DFT results

orthorhombic W-Pd compound WPd2 (No. 71) by GGA-PBEsol -> volume 15 Å^3/atom
orthorhombic barium mercury sulfide Ba2HgS3 (No. 62) by r2SCAN+rVV10 -> volume 28 Å^3/atom
monoclinic barium lanthanum oxide Ba3LaO4 (No. 12) by r²SCAN -> volume 20 Å^3/atom
tetragonal gallium titanium tantalum oxide GaTiTaO6 (No. 102) by r²SCAN -> volume 11 Å^3/atom
C5A3 (pentacalcium trialuminate) by HSE -> volume 13 Å^3/atom; vs expt.: volume = 12.70 Å³/atom (diffraction)
monoclinic silver copper titanium telluride AgCuTiTe3 (No. 12) by r²SCAN -> volume 25 Å^3/atom
tetragonal indium monotelluride (InTe) (No. 140) by GGA-PBEsol -> volume 30 Å^3/atom; vs expt.: InTe (Fm-3m): volume = 29.22 Å³/atom (diffraction)
hexagonal Sr3AsP2 (No. 189) by r2SCAN+rVV10 -> volume 29 Å^3/atom
trigonal radium tantalum oxide Ra5Ta4O15 (No. 164) by r²SCAN -> volume 15 Å^3/atom
Ti3W2O12 (Pbcn) by r²SCAN -> volume 16 Å^3/atom
rhombohedral Y-Ti-Al compound Y2TiAl3 (No. 166) by GGA-PBEsol -> volume 20 Å^3/atom
Li2ZrTeO6 (R3) by HSE -> volume 11 Å^3/atom; vs expt.: volume = 10.70 Å³/atom (diffraction)
calcium metasilicate-walstromite by r²SCAN -> volume 13 Å^3/atom; vs expt.: volume = 13.26 Å³/atom (diffraction)
AlB2-type MgB2 (P6/mmm) by r²SCAN -> volume 10 Å^3/atom; vs expt.: volume = 9.68 Å³/atom (diffraction)
LiTi3N2 (P63/mmc) by r²SCAN -> volume 13 Å^3/atom
orthorhombic Sc-Zn-Al compound Sc3Zn2Al (No. 65) by r²SCAN -> volume 19 Å^3/atom
GdRuGa3 (Pm-3m) by r2SCAN+rVV10 -> volume 17 Å^3/atom
trigonal calcium tantalum oxide Ca5Ta4O15 (No. 165) by r2SCANh -> volume 13 Å^3/atom
paraelectric antimony sulfoiodide (No. 62) by r2SCAN+D4 -> volume 31 Å^3/atom; vs expt.: volume = 29.49 Å³/atom (diffraction)
L21 Au2TiIn by r²SCAN -> volume 18 Å^3/atom; vs expt.: volume = 17.38 Å³/atom (diffraction)
alpha-platinum dioxide (No. 186) by HSE06+D3 -> volume 11 Å^3/atom
trigonal Zr3C2N (No. 164) by r²SCAN -> volume 13 Å^3/atom
In3Se4 (R-3m) by r²SCAN -> volume 26 Å^3/atom
spinel zinc thiochromite (No. 227) by r²SCAN -> volume 18 Å^3/atom; vs expt.: volume = 17.72 Å³/atom (diffraction)